Crystal; Space group; Case; lab value; Theory; Remark; Result
ordered ZnSn0.5Si0.5P2; #82; -; -; DFT-LDA; -; conduction-band effective mass 0.36 m0
Ba4Ni; #221; -; -; GGA-PBEsol; -; "Poisson's ratio νH in the Hill approximation 0.230; longitudinal sound speed in the polycrystalline material 2.533 km/s; aggregate shear-wave velocity VS 1.499 km/s; Debye temperature ΘD from the average sound velocity 137.5 K"
Sr2PtCoSi2; #115; -0.8% (001) biaxial strain; -; PBEsol+DMFT; -; "highest long-lived on-site d-electron moment in the paramagnetic (PM) phase 0.202 μ_B; instantaneous d-shell moment (maximum over sites) 1.384 μ_B; mass enhancement m*/m 1.175"
SnHf2S5Te; #156; -; -; rMS-RPBEl; -; average DOS within approximately ±0.2 eV of the Fermi level 0.313 states/eV per atom
Ta2Se; #129; (001) plane strained biaxially by -3%, remaining dimensions unchanged; -; r2SCAN+D3(BJ); doubtful; strain-induced change in total energy 43.98 meV atom⁻¹
simple cubic BaBiO3; -; under 2 GPa; BaBiO3 (C2/m) at ambient pressure: volume 16.42 Å³/atom (diffraction); vdW-DF2; -; mean atomic volume 18 A^3/atom
Ag7Cu3; #12; under 8 GPa; -; r²SCAN; -; mean atomic volume 15 A^3/atom
KScS2; #5; -; -; PET-MAD-S 1.6 (machine-learned potential); -; "Voigt–Reuss–Hill shear modulus 6.01 GPa; isotropic Young's modulus in the Voigt–Reuss–Hill (VRH) scheme 15.26 GPa; Poisson's ratio νH in the Hill approximation 0.271; longitudinal sound speed in the polycrystalline material 3.306 km/s; aggregate shear-wave velocity VS 1.853 km/s; Debye temperature ΘD from the average sound velocity 187.4 K"
Y2SnTe4; P-1; C2/m order; -; HSE; -; "cell parameter a 4.394 angstrom; unit cell dimension b 7.632 angstrom; lattice parameter c 8.548 angstrom; ρ 5.361 g cm⁻³; ⟨dNN⟩ 3.065 angstrom"
C4H12Br2CuN20; #104; -; -; r2SCAN+D3(BJ); -; "C33 23.61 GPa; C44 1.89 GPa; Poisson's ratio νH in the Hill approximation 0.369"
Ag3Cu3P2S8; #1; -; -; r²SCAN; -; hole conductivity effective mass (directional harmonic mean) 0.819 m0
CO2; #136; -; CO2 (alpha-CO2 (cubic), Pa-3): highest zone-centre phonon 2344 cm⁻¹ (film, 65 K, infrared transmission spectroscopy); HSE06+D3; without LO-TO splitting; highest Γ-point phonon frequency 2431 cm^-1
InGa2TeSe2; #156; -; -; HSE06+D3; -; mean atomic volume 29 A^3/atom
Lu3CuSiSe7; #173; -; -; PBE0; -; calculated VBM–CBM gap 3.3 eV
MnAuZn6; #123; ferromagnetic (100) planes stacked antiferromagnetically; -; GGA-PBEsol; -; magnetization M 0.0 Bohr magnetons per atom
GeHfO3; #221; under 3 GPa; -; MS-PBEl; -; calculated VBM–CBM gap 1.6 eV
InB3P3As; #8; under 4 GPa; -; r²SCAN; -; average DOS within approximately ±0.2 eV of the Fermi level 0.032 states/eV per atom
W6AgSe8; #148; -; -; SevenNet-l3i5 (machine-learned potential); -; "Voigt–Reuss–Hill shear modulus 15.26 GPa; isotropic Young's modulus in the Voigt–Reuss–Hill (VRH) scheme 41.42 GPa; C11 53.98 GPa; C12 25.00 GPa; C13 45.36 GPa; C33 178.3 GPa"
SO2; #1; -; -; DFT-LDA; -; calculated VBM–CBM gap 1.9 eV
Ga8P7Sb; I-42m; -0.8% biaxial strain in the (001) plane; -; r²SCAN; -; conduction-band effective mass 0.35 m0
Mg2LaBiO6; R3; R3 order with 62% unlike pairs; -; r²SCAN; -; ΔEf -2.4 eV atom⁻¹
SbGaO3; Cm; -; -; DFT-LDA; -; conduction-band effective mass 0.40 m0
MgHg2ZnTe4; P-4m2; -1% uniaxial strain along [001]; -; GGA-PBEsol; -; "hole conductivity effective mass (directional harmonic mean) 0.090 m0; strain-induced change in total energy 0.256 meV atom⁻¹; stress along the uniaxial loading direction (positive for tension) -0.249 GPa"
Sb3Se4; #176; -; -; PBEsol+D4+SOC; -; calculated VBM–CBM gap 0.0 eV
B2 InTe; -; under 1.5 GPa; InTe (Fm-3m) at ambient pressure: volume 29.22 Å³/atom (diffraction); DFT-LDA; -; mean atomic volume 26 A^3/atom
Sr2CaHf3O9; Pm; -; -; r²SCAN; -; average distance from the Hf site to its 6 nearest neighbors 2.084 angstrom
LiMgAu8Zn2Ga4; #139; -; -; DFT-LDA; doubtful: it includes the strain energy of another functional's geometry; ΔEf -0.3 eV atom⁻¹
C4H8N2O2Se; #2; +3% [010] uniaxial strain; -; HSE06+D3; doubtful: the differences between the cells may be largely numerical noise or rounding; strain-induced change in total energy 0.020 meV atom⁻¹
SrPt2SnGe; #129; -; -; GGA-PBEsol; -; calculated VBM–CBM gap 0.0 eV
gamma-ZrH; -; +1.6% (001) biaxial strain; -; r²SCAN; -; ε⊥ (normal to the (001) plane) -1.442 %
SrAu4Sn; #216; -; -; PET-OMAD-S (machine-learned potential); -; bulk modulus B 96 GPa
Ba2AlNbO6; #225; -; -; r²SCAN; -; mean atomic volume 13 A^3/atom